Computed values

- Ba₂GaSnAs (P2₁/m, No. 11): HSE06 calculated E_gap 0.22 eV
- AgAu₅Zn₄ (P4/mmm, No. 123): r2SCAN calculated E_gap 0.00 eV
- Sr₃NiNb₂O₉ (strontium nickel niobate) (P3̄m1, No. 164): HSE06 calculated E_gap 4.07 eV
- Ruddlesden-Popper Sr₃Fe₂O₆: HSE06 calculated E_gap 3.29 eV
- VP₂O₇ (P2₁/c, No. 14): HSE06 calculated E_gap 2.61 eV
- GdZnAlGe₂ (P3m1, No. 156): HSE06 calculated E_gap 0.00 eV
- ZrTi3S6 (P-31c): HSE06 calculated E_gap 0.12 eV
- HoTm₂YN₄ (P2/m, No. 10): HSE06 (remark: 4f levels left out) calculated E_gap 0.99 eV
- NiMn₃Cr₂(PO₄)₆ (P1, No. 1): HSE06 calculated E_gap 2.00 eV
- SrGa₂O₄ (strontium gallate) (I4̄2d, No. 122): HSE06 calculated E_gap 4.62 eV [experiment: SrGa2O4 (phase not stated): optical gap 4.7 eV (optical absorption)]
- Ni₂MnPtO₈ (P2/m, No. 10): HSE06 calculated E_gap 0.00 eV
- SrZnIn₃ (Cmcm, No. 63): r2SCAN calculated E_gap 0.00 eV
- ScHf₂Zn₉ (R3̄m, No. 166): r2SCAN calculated E_gap 0.00 eV
- C₁₈H₁₄N₂O₄ (P1̄, No. 2): HSE06 calculated E_gap 4.04 eV
- Na2In2SeS3 (C2): r²SCAN+rVV10 calculated E_gap 2.30 eV [experiment: NaInS1.5Se0.5 (alloy, R-3m): band gap 2.89 eV (optical reflectance)]
- Cs₂Np₂PuTe₆ (C2/m, No. 12): r²SCAN+rVV10 calculated E_gap 0.00 eV
- P₂Se (Cm, No. 8): r²SCAN+rVV10 calculated E_gap 0.53 eV
- Sr5Ca3Mn4Fe4O24 (Cm): HSE06 calculated E_gap 0.00 eV
- Ni₂CoV₂O₈ (Cmce, No. 64): HSE06 calculated E_gap 3.35 eV
- K2PbThTe4 (P2/m): r²SCAN+rVV10 calculated E_gap 1.54 eV
- WNi6Ir (Fmmm): r2SCAN calculated E_gap 0.00 eV
- BaAgZnGa₂ (I4̄m2, No. 119): r2SCAN calculated E_gap 0.00 eV
- HfPdCu (I4mm, No. 107): r2SCAN calculated E_gap 0.00 eV
- Ra₃EuTa₂O₉ (P3̄m1, No. 164): HSE06 calculated E_gap 1.02 eV
- BaGaPaO₅ (C2/c, No. 15): HSE06 calculated E_gap 5.29 eV
- La₄SnBi₂Te (I4̄m2, No. 119): HSE06 calculated E_gap 0.00 eV
- K₄ZrTe₄ (P4₂/nmc, No. 137): HSE06 calculated E_gap 2.93 eV
- TaRuRhZn (F-43m): r2SCAN calculated E_gap 0.00 eV
- CaInVCl6 (P312): HSE06 calculated E_gap 1.76 eV
- La₂NiSn₂ (C2/m, No. 12): HSE06 calculated E_gap 0.00 eV
- Ir₆Al₂B (Fm3̄m, No. 225): r2SCAN calculated E_gap 0.00 eV
- Li₃Tb₂DyS₆ (C2/m, No. 12): HSE06 (remark: 4f levels left out) calculated E_gap 2.81 eV